Calculations on vanadium dioxide(R) (under uniaxial strain of +1% in the [100] direction) with PBEsol yield a c-axis lattice parameter of 2.801 angstrom, a density ρ of 4.760 g/cm³, an average nearest-neighbour interatomic distance of 1.905 angstrom, a d_min(V–first shell) of 1.905 angstrom, a longest V bond length in the first coordination shell of 1.922 angstrom and an average transverse strain of -0.402 %. Experimentally, unstrained VO2 (C4 (rutile type), P42/mnm) has a density of 4.65 g/cm³. Experimentally, unstrained VO2 (rutile, P42/mnm) has a = 4.55, c = 2.86 Å (high-temperature phase, above 68 C).

With PBEsol, we obtain for Ca1 Zn2 (space group Imma) a mean density of states in a window of roughly ±0.4 eV centred on E_F of 0.538 states/eV per atom and a melting temperature T_m of 951.8 K. Experiment gives it a melting point of 977 K.

With PBEsol, we obtain for ordered W0.5Mo0.5O3 (space group C2/m) (remark: doubtful: the gap is so narrow that the bands may be inverted) a harmonic mean of the directional hole effective masses of 1.819 m0.

With PBEsol, we obtain for beta-Ge3N4 (space group P63/m) (+1% biaxial strain in the (0001) plane) (remark: doubtful) a harmonic mean of the directional hole effective masses of 3.772 m0 and an E_strain of 2.770 meV atom⁻¹.